DFT results

Q: What does PBE+D3(BJ) give for ordered In0.25Ga0.75Sb (P-4m2) (remark: doubtful: it includes the strain energy of another functional's geometry)?
A: The formation energy is -0.09 eV per atom.

Q: What does PBE give for Ta3SbO10 (Pmm2)?
A: The density is 7.655 g/cm³, the mean distance to the nearest neighbour is 1.940 Å, the lattice constant a is 3.837 Å, the lattice constant b is 7.463 Å, the lattice constant c is 6.245 Å and the mean distance from the Sb site to its 5 nearest neighbours is 1.964 Å.

Q: What does PBE give for ScAlN2 (P4/mmm) (+2% biaxial strain in the (001) plane)?
A: The volume is 10.5 Å³ per atom.

Task: estimate the HSE06@PBE result for tantalum(V) nitride (Imm2) (under biaxial strain of +3% in the (001) plane, other dimensions fixed).
Answer: computed smallest direct gap 2.634 eV

Q: What does r²SCAN+rVV10 give for ScSr2TaO6 (Pmm2) (remark: doubtful: it includes the strain energy of another functional's geometry)?
A: The formation energy is -3.52 eV per atom.

Task: estimate the PBE+D3 result for zinc germanium arsenide (Pna21).
Answer: volume 23.5 Å³ per atom
Experiment gives ZnGeAs2 (I-42d) a volume of 22.40 Å³/atom (diffraction).

Q: What does PBEsol give for NbMoCo4 (F-43m)?
A: The formation energy is -0.09 eV per atom.

Q: What does MS2 give for Ga4B3P7 (Cm)?
A: The computed band gap is 1.07 eV.